{"compound": "ordered Cd0.5Zn2.5Sb2", "space_group": "#111", "method": "PBEsol", "a [Å]": 6.450, "lattice constant c [Å]": 6.084, "crystal density [g/cm3]": 6.077, "mean nearest-neighbour distance [Å]": 2.706}
{"compound": "VWSe4", "space_group": "#65", "system": "on the lattice of NbWSe4", "method": "LDA", "net magnetic moment μ [Bohr magnetons per atom]": 0.09}
{"compound": "Cd3STe2", "space_group": "#119", "system": "-1% biaxial strain in the (100) plane", "method": "PBE", "elastic strain energy [meV/atom]": 1.505, "avg. in-plane stress (+ = tension) [GPa]": -0.674}
{"compound": "CuPt-ordered InP0.5As0.5", "system": "+3% biaxial strain in the (0001) plane, other dimensions held", "method": "PBEsol", "remark": "doubtful: the gap is so narrow that the bands may be crossed or inverted", "computed smallest valence-to-conduction band gap at the same k-point [eV]": 0.052}
{"compound": "SiO2", "space_group": "#180", "method": "PBE", "remark": "doubtful", "harmonic average of the effective mass of holes over crystal directions [m0]": 3.038}
{"compound": "D019 Ti3Ga", "system": "+1.5% uniaxial strain along [11-20]", "method": "AM05", "elastic strain energy [meV/atom]": 1.098, "applied uniaxial stress (σ > 0 for tension) [GPa]": 1.821}
{"compound": "Li3TlTe3", "space_group": "Pm-3m", "system": "+1% biaxial strain in the (111) plane", "method": "PW91", "D(E) averaged from about 0.2 eV below to about 0.2 eV above EF [states/eV per atom]": 0.442}
{"compound": "AuGaCl4", "space_group": "C2/m", "method": "PBE+D3(BJ)", "mean atomic volume [Å3/atom]": 23.4}
{"compound": "ScInSe2Te", "space_group": "#160", "method": "PBE+D3(BJ)", "remark": "doubtful: the gap is so narrow that the bands may be inverted", "effective mass of electrons [m0]": 0.42}
{"compound": "GeAl2HfO6", "space_group": "P4/mmm", "method": "HSE06@PBE", "computed smallest valence-to-conduction band gap at the same k-point [eV]": 3.791}
{"compound": "ordered Sn0.5Ge0.5S0.5Se0.5", "space_group": "#6", "system": "+1.5% shear strain between [010] and [100]", "method": "GLLB-SC", "computed smallest valence-to-conduction band gap at the same k-point [eV]": 1.475}
{"compound": "Ti2SiO6", "space_group": "#5", "system": "-1% uniaxial strain along [001]", "method": "r2SCAN", "remark": "doubtful", "effective mass of electrons [m0]": 1.77}
{"compound": "SeS2", "space_group": "#5", "system": "at 2 GPa", "method": "PBE+D3(BJ)", "longest Se–X distance (X = first-shell neighbor) [Å]": 2.436, "relative volume change [%]": -10.23}
{"compound": "ordered W0.25Mo0.75S2", "space_group": "#187", "method": "PBE+D3(BJ)", "harmonic average of the effective mass of holes over crystal directions [m0]": 0.718, "Hill shear modulus [GPa]": 46.05, "Hill Young's modulus EH [GPa]": 110.9, "stiffness matrix element C11 [GPa]": 236.5, "stiffness matrix element C12 [GPa]": 54.58}
{"compound": "Nb4CoP", "space_group": "P4/mcc", "method": "PBE", "ΔEf [eV/atom]": -0.46}
{"compound": "InAlPAs", "space_group": "Pmm2", "system": "-4.5% biaxial strain in the (001) plane", "method": "PBEsol", "mean atomic volume [Å3/atom]": 23.0}
{"compound": "cubic CsSnBr3", "system": "+2.4% biaxial strain in the (111) plane", "method": "PET-MAD-S 1.6 (machine-learned potential)", "elastic strain energy [meV/atom]": 3.564, "avg. in-plane stress (+ = tension) [GPa]": 0.609}
{"compound": "AlB3N4", "space_group": "#38", "method": "LDA", "computed smallest valence-to-conduction band gap at the same k-point [eV]": 2.595}
{"compound": "GeSe", "system": "isolated sheet", "method": "PBEsol", "ionization potential (IP) [eV]": 4.31}
{"compound": "Nb2ZrMoO8", "space_group": "Pmm2", "system": "-3% uniaxial strain along [010]", "method": "PBEsol", "mean atomic volume [Å3/atom]": 10.1}
{"compound": "AuInO2", "space_group": "#166", "system": "-1% uniaxial strain along [11-20]", "method": "r2SCAN", "mean transverse strain ε_trans [%]": 0.266}
{"compound": "In2AgSn", "space_group": "P-3m1", "system": "on the lattice of In2CuSn", "method": "PBE", "D(E) averaged from about 0.2 eV below to about 0.2 eV above EF [states/eV per atom]": 0.404}
{"compound": "Cs3AgO", "space_group": "#194", "method": "PBEsol", "remark": "doubtful", "harmonic average of the effective mass of holes over crystal directions [m0]": 1.108}
{"compound": "CdMnAsCl", "space_group": "R3m", "system": "+2% biaxial strain in the (10-10) plane, other dimensions held", "method": "PBE", "remark": "not the ground state", "net magnetic moment μ [Bohr magnetons per atom]": 1.16}
{"compound": "ThAl4C4", "space_group": "#87", "method": "PET-OMat-S (machine-learned potential)", "mean atomic volume [Å3/atom]": 12.7}
{"compound": "K4LiInF8", "space_group": "#12", "method": "PET-MAD-S 1.6 (machine-learned potential)", "bulk elastic modulus [GPa]": 34}
{"compound": "TiNi5", "space_group": "#216", "method": "PBEsol", "D(E) averaged from about 0.2 eV below to about 0.2 eV above EF [states/eV per atom]": 1.088}
{"compound": "TiTaSiGe", "space_group": "Pmmm", "method": "WC", "computed E_gap [eV]": 0.00}
{"compound": "Al2NP", "space_group": "#166", "system": "+1.5% uniaxial strain along [1-100]", "method": "PET-OMat-S (machine-learned potential)", "elastic strain energy [meV/atom]": 0.681, "applied uniaxial stress (σ > 0 for tension) [GPa]": 0.641}
{"compound": "Hf2S", "space_group": "P63/mmc", "method": "PBE", "a [Å]": 3.387, "lattice constant c [Å]": 11.81, "crystal density [g/cm3]": 11.01, "mean nearest-neighbour distance [Å]": 2.634, "shortest Hf nearest-neighbour distance [Å]": 2.634, "longest Hf–X distance (X = first-shell neighbor) [Å]": 2.634, "expt.": "a = 3.37, c = 11.79 Å (X-ray diffraction), density 11 g/cm³ (x-ray)"}
{"compound": "Sr3Nb2ZrO9", "space_group": "#164", "method": "SevenNet-l3i5 (machine-learned potential)", "bulk elastic modulus [GPa]": 165}
{"compound": "Ca2ZrSnO6", "space_group": "#87", "method": "PBEsol", "remark": "doubtful", "harmonic average of the effective mass of holes over crystal directions [m0]": 1.441}